Within PBEsol, Ta replacing W (site 1 of 2) in MoW₃Si₈ [P2/m, No. 10] (on 1 of 6 sublattice sites) is found to have a substitution energy of -0.11 eV.
A (001) film of Ta₂HfC₃ (parent-cubic {110} orientation, thickness of about 10 Å, with replacement of the outermost tantalum by niobium) was studied in PBE, where its work function equals 4.13 eV.
Within PBEsol, a Li₄PCl(112̄0) slab [R3̄m, No. 166] (8.4 Å thick) is found to have an ionization energy of 3.98 eV.
W₂NbTaSSe₇ [Pm, No. 6] was studied in r2SCAN+D3(BJ), where its volume equals 21.0 Å³ per atom.
a Nb₃CN₂(010) slab [Immm, No. 71] (8.8 Å thick) was studied in optB88-vdW, where its work function equals 3.59 eV.
Within PBEsol, the (11-20) surface of GaAlN2 [P3m1] (7.9 Å film) is found to have a mean distance to the nearest neighbour of 1.861 Å, a distance between the film's outermost nuclei of 6.399 Å and a shortest distance between two atoms of 1.796 Å.
Within PBE, O replacing C (next to 6 Nb) in Nb₃ZrC₄ [R3̄m, No. 166] (on 1 of 16 sublattice sites) is found to have a density of states within about 0.4 eV of the Fermi level of 0.298 states/eV per atom.
pyrite-type PdS₂ was studied in PW91 (remark: doubtful: it includes the strain energy of another functional's geometry), where its formation energy equals -0.22 eV per atom. Experimentally, PdS2 (Pbca) has a formation enthalpy of -0.28 eV/atom (298 K, thermochemical tables).
Within LDA, Al substituting for Zn (site 4 of 5) in Zn5Se4Te [R3m] (6.67% Al) is found to have a calculated gap between filled and empty levels of 0.000 eV.
Within PBE, a neutral Gd vacancy (site 2 of 3) in Gd₃LaO₆ [Pm, No. 6] (supercell size: 30 atoms) is found to have a mean outward shift of the defect site's first shell of neighbours of 0.270 Å and a largest shift of a host atom of 0.466 Å.
In₃GaSb₂As₂ [Pmm2, No. 25] was studied in PET-OMat-S+D3(BJ) (machine-learned potential), where its energy of mixing from GaIn3As4 and GaIn3Sb4 in the Pmm2 structure equals 16.26 meV/atom.
HfGeSi₄N₈ [P1, No. 1] was studied in GFN1-xTB (tight binding), where its bulk modulus equals 174 GPa.
an AlInScN₃(112̄0) slab [P3m1, No. 156] (9.4 Å thick) was studied in PBEsol, where its electron affinity equals 3.87 eV.
YIn3Ga3AlN8 [Pm] was studied in PBE, where its volume equals 14.0 Å³ per atom.
Within rVV10, MgScZr6Si8 [C2] (remark: doubtful: it includes the strain energy of another functional's geometry) is found to have a formation energy of -0.67 eV per atom.
Within PBE+D3(BJ), SnMnH₃ [Cmcm, No. 63] is found to have a volume of 9.0 Å³ per atom.
Ag₂Na₂TeSe [P4mm, No. 99] was studied in PET-MAD-S 1.6 (machine-learned potential), where its volume equals 23.8 Å³ per atom.
Within PW91, Sn₂SiGe₃ [Cmc2₁, No. 36] (remark: doubtful: it includes the strain energy of another functional's geometry) is found to have an energy of mixing from SiGe and SnGe in the P63mc structure of 9.41 meV/atom.
a Cs₂SiF₆(110) slab [Fm3̄m, No. 225] (9.4 Å thick) was studied in HSE06@PBE, where its ionization energy equals 9.57 eV.
Within LDA, a neutral As interstitial in Ga2NAs [P3m1] (36-atom cell) is found to have a density of states within about 0.4 eV of the Fermi level of 0.192 states/eV per atom.
Within PBEsol, BaPbS2O6 [P21/m] is found to have a mean distance from Pb to its 9 nearest neighbours of 2.780 Å and a mean distance from Ba to its 9 nearest neighbours of 2.820 Å.
Sr3ZrTiRuO9 [P3m1] was studied in optB88-vdW, where its density of states within about 0.4 eV of the Fermi level equals 0.217 states/eV per atom, its spin polarisation near the Fermi level equals -58.64 % and its largest spin moment on one atom equals 1.306 μB.
a Pb₂CGe(101̄0) slab [P6₃mc, No. 186] (10.7 Å thick) was studied in PBE, where its density of states within about 0.2 eV of the Fermi level equals 0.407 states/eV per atom.
Within GLLB-SC, Ge at a substitutional site in diamond (C) (on 1 of 54 sublattice sites) is found to have a calculated widest gap near the Fermi level of 4.813 eV and a calculated gap between filled and empty levels of 4.813 eV. Experiment gives undoped C (diamond, Fd-3m) a band gap of 5.5 eV (298 K).
The (11-20) surface of InGaN2 [P3m1] (8.3 Å film) was studied in LDA, where its ionization energy equals 5.68 eV.
Within r2SCAN, In3Al2GaN6 [P31m] is found to have a hole mass (harmonic mean over directions) of 0.427 m_e, a shear modulus (Hill average) of 78.86 GPa, a Young's modulus (Hill average) of 204.1 GPa, a highest zone-centre vibration of the computed cell of 716.3 cm⁻¹, an energy of mixing from InGaN2 and InAlN2 in the P3m1 structure of -1.422 meV/atom and a Poisson's ratio (Hill average) of 0.294.
Within SevenNet-l3i5+D3(BJ) (machine-learned potential), Br replacing Se in β-GaSe [P6₃/mmc, No. 194] ((0001)-oriented, in-plane biaxial strain of +2.4%, 1 of 16 sites doped) is found to have a substitution energy of -0.07 eV.
Within r2SCAN, a LaNaOSe(112̄0) slab [R3m, No. 160] (8.0 Å thick) is found to have a calculated band gap of 2.86 eV.
Within HSE06@PBE, a MgSiO₃(100) slab [C2/m, No. 12] (18.5 Å thick) is found to have a calculated band gap of 6.42 eV. In the lab, bulk MgSiO3 (enstatite, Pbca) shows a band gap of 8.8 eV (300 K, normal-incidence specular reflectance).
a CdS(112̄0) slab [P6₃/mmc, No. 194] (11.5 Å thick) was studied in PBE, where its electron affinity equals 4.89 eV. Experiment gives CdS (P63mc) an electron affinity of 4.5 eV (approximate value).
Within PBE+D3(BJ), β-PbO [Pbcm] is found to have a formation energy of -1.13 eV per atom. In experiments on it, the formation enthalpy is -217.3 kJ/mol (massicot, 298 K).
Ge replacing As in xenotime-type LuAsO₄ (on 1 of 8 sublattice sites) was studied in PBEsol, where its lattice constant a equals 6.959 Å, its lattice constant c equals 6.239 Å, its mean distance from the doped site to its 4 nearest neighbours equals 1.757 Å and its change in volume per atom equals 0.344 %.